Calculated properties

In experiments on RhBi2 (P21/c), the volume is 24.14 Å³/atom (diffraction). We ran r2SCAN+rVV10 on RhBi2 (P21/c) and found that its volume is 24 Å³/atom.
Measurements on TiNiSb (F-43m) find a volume of 16.92 Å³/atom (diffraction). When half-Heusler TiNiSb is calculated with DFT-r2SCAN, the volume is 17 Å³/atom.
When orthorhombic BaLu2O4 (Pnma) is calculated with DFT-HSE06, the volume is 15 Å³/atom.
When Os3Ga2Ge3 (P-4n2) is calculated with DFT-r2SCAN, the volume is 15 Å³/atom.
When Sr2PaN3 (C2/m) is calculated with DFT-r2SCAN, the volume is 17 Å³/atom.
We ran DFT-r2SCAN on tetragonal ordered Mg0.625Zn0.375O (P4/mmm) and found that its volume is 9 Å³/atom.
When MoO3 (Pnma) is measured, the volume is 12.69 Å³/atom (diffraction). When orthorhombic MoO3 (Fdd2) is calculated with DFT-r2SCAN, the volume is 15 Å³/atom.
When Ga31ZrO48 (Cm) is calculated with DFT-r2SCAN, the volume is 11 Å³/atom.
We ran DFT-PBEsol on rhombohedral Sc3WRe5 (R-3m) and found that its volume is 17 Å³/atom.
When triclinic Sb3AsS4Br4 (P1) is calculated with r2SCAN+rVV10, the volume is 27 Å³/atom.
When monoclinic K2Na2GaVN4 (P21/c) is calculated with DFT-r2SCAN, the volume is 15 Å³/atom.
We ran DFT-r2SCAN on triclinic LiAgMgZn3Al2O8 (P1) and found that its volume is 12 Å³/atom.